DFT results

rigid-ion Morse (force field) predicts that rhombohedral scandium oxide [R3m] (under uniaxial strain of +2.4% in the [11-20] direction, other dimensions fixed) has a strain-induced change in total energy of 6.252 meV/atom and an axial stress under uniaxial loading (tensile positive) of 6.371 GPa.
DFT (PBEsol) predicts that fluorite-type Al2Cu (-3% isotropic strain within the (001) plane) has a mean density of states in a window of roughly ±0.2 eV centred on EF of 0.276 states/eV per atom, an average electron speed at the Fermi level of 11.02 10⁵ m/s and a strain-induced change in total energy of 17.74 meV/atom.
DFT (PBE) predicts that trigonal LaBiSc2O6 (lanthanum bismuth scandium oxide) [P3m1] (at a pressure of 2.5 GPa) has a unit-cell parameter a of 3.642 Å, a cell parameter along the c axis of 11.90 Å, a density ρ of 6.481 g cm⁻³ and an average nearest-neighbor distance of 2.202 Å.
DFT (PBEsol) predicts that trigonal AgCuAl intermetallic [P3m1] has a V/N of 14.6 Å3/atom.
PET-OMat-S (machine-learned potential) gives trigonal ScGaAl2N4 (scandium gallium aluminum nitride) [P3m1] a G_VRH of 85.30 GPa, a VRH-averaged elastic modulus E of 218.7 GPa, a C11 of 303.1 GPa, a C12 of 113.8 GPa, a C13 of 90.14 GPa and a C33 of 312.0 GPa.
HSE06@PBE gives trigonal Cd2SSe [P3m1] a calculated E_gap of 1.61 eV.
DFT-LDA gives alpha-lead(II) oxide [P4/nmm] a calculated E_gap of 1.21 eV. In experiments on it, the band gap is 1.96 eV (α, direct).
HSE06@PBE predicts that trigonal SnSiC2 [P3m1] (lattice fixed to that of PbSiC2) has a calculated E_gap of 1.92 eV.
SevenNet-l3i5 (machine-learned potential) gives trigonal Ga2InSb2As [P3m1] (at a pressure of 6 GPa) a V/N of 26.5 Å3/atom.
PET-OMAD-S (machine-learned potential) gives cubic strontium titanate (remark: without LO-TO splitting) an ω_max(Γ) of 520 cm⁻¹. When it is measured, the highest zone-centre phonon is 546.1 cm⁻¹ (cubic perovskite, single crystal, 300 K, FTIR reflectivity).
DFT-LDA predicts that α-cesium lead bromide has a harmonic mean of the directional hole effective masses of 0.101 m_0, a G_VRH of 9.54 GPa, a VRH-averaged elastic modulus E of 25.44 GPa, a C11 of 61.90 GPa and a C12 of 7.18 GPa. As measured, CsPbBr3 (Pnma) has a hole mass of 0.24 m_e (single crystal, angle-resolved photoelectron spectroscopy) and a Young's modulus of 15.8 GPa.
MS2 gives B27 iron monoboride (+2.4% isotropic strain within the (001) plane) a magnetic moment of 0.60 μB per atom. Experimentally, unstrained FeB (FeB type, Pnma) has a saturation moment per atom of 0.56 μB (bulk magnetic measurements).
r2SCAN+SOC predicts that MoSiC2 [P3m1] (+3% biaxial strain in the (10-10) plane) has an average electron speed at the Fermi level of 3.552 10⁵ m/s, a strain-induced change in total energy of 28.34 meV/atom and an average in-plane stress (σxx + σyy)/2 (tensile > 0) of 12.62 GPa.
DFT (PBEsol) predicts that HgAl2Te4 [I-4] (at 1 GPa) has a volumetric change of -2.975 %.
r2SCAN meta-GGA gives Sc4InGaN6 [Pm] a ΔEf of -1.43 eV/atom.
SevenNet-l3i5 (machine-learned potential) predicts that tetragonal Cd4CCl4 [I4/mmm] (remark: without LO-TO splitting) has an ω_max(Γ) of 412 cm⁻¹.
PBE+SOC gives HgSb3 [Pm-3m] a calculated E_gap of 0.00 eV.
r2SCAN meta-GGA predicts that trigonal YAlN2 (yttrium aluminum nitride) [P3m1] has a conduction-band effective mass of 0.27 m_0.
DFT (PBEsol) gives cubic strontium selenate [F-43m] a V/N of 17.3 Å3/atom. When SrSeO4 (P21/c) is measured, the volume is 14.52 Å³/atom (diffraction).
DFT (PBE) gives trigonal Rb3BrI2 [P-3m1] a V/N of 49.3 Å3/atom.
MACE-MPA-0 (machine-learned potential) predicts that monoclinic Pt3Ni3GeSi2 [Pm] (remark: without LO-TO splitting) has an ω_max(Γ) of 385 cm⁻¹.
r2SCAN meta-GGA predicts that cubic Ba2ZrTiO6 (barium zirconium titanium oxide) [Fm-3m] (remark: doubtful: it includes the strain energy of another functional's geometry) has a ΔEf of -3.51 eV/atom.
PET-OMat-S+D3(BJ) (machine-learned potential) gives trigonal Cu2CdSnO4 (copper cadmium tin oxide) [P-3m1] (at a pressure of 1 GPa) a V/N of 12.7 Å3/atom.
DFT (PBEsol) predicts that orthorhombic Mn3AuZn2 intermetallic [Cmmm] (under uniaxial strain of -0.8% in the [001] direction) has a unit-cell parameter a of 3.861 Å, a b lattice parameter of 11.63 Å, a cell parameter along the c axis of 3.700 Å, a density ρ of 9.849 g cm⁻³, an average nearest-neighbor distance of 2.647 Å and a shortest Au nearest-neighbour distance of 2.674 Å.
MS2 predicts that AgSn2 [Fm-3m] (remark: doubtful) has a mean density of states in a window of roughly ±0.2 eV centred on EF of 0.511 states/eV per atom and an average electron speed at the Fermi level of 10.49 10⁵ m/s.
DFT (PBEsol) gives orthorhombic Ta2Mo2Co11Ni intermetallic [Amm2] (-1.5% isotropic strain within the (001) plane) a magnetic moment of 0.13 μB per atom.
rev-vdW-DF2 predicts that NaCl-type scandium arsenide has a mean density of states in a window of roughly ±0.2 eV centred on EF of 0.134 states/eV per atom.
DFT (PBE) predicts that monoclinic RbKDy2S4 (rubidium potassium dysprosium sulfide) [C2/m] (-1% isotropic strain within the (001) plane) has a mean density of states in a window of roughly ±0.2 eV centred on EF of 1.204 states/eV per atom, a spin polarisation in the vicinity of the Fermi level of -100 %, a maximum site-projected spin moment of 4.814 μB, a strain-induced change in total energy of 1.517 meV/atom and an average in-plane stress (σxx + σyy)/2 (tensile > 0) of -0.919 GPa.
DFT (PBE) gives rhombohedral Ti8C5 (titanium carbide) [R-3m] (-3.6% (0001) biaxial strain, out-of-plane dimension fixed) a calculated E_gap of 0.00 eV.
DFT (PBE) predicts that trigonal ZrTiCrN3 (zirconium titanium chromium nitride) [P3m1] (remark: not the ground state; doubtful: it includes the strain energy of another functional's geometry) has a ΔEf of -1.34 eV/atom.
DFT (PBEsol) predicts that rhombohedral Ba2LaSbO6 [R-3] (+2.25% [1-100]/[11-20] shear strain) (remark: doubtful) has a harmonic mean of the directional hole effective masses of 6.267 m_0.
r2SCAN meta-GGA predicts that berlinite AlPO4 [P3121] (remark: doubtful) has a harmonic mean of the directional hole effective masses of 3.915 m_0.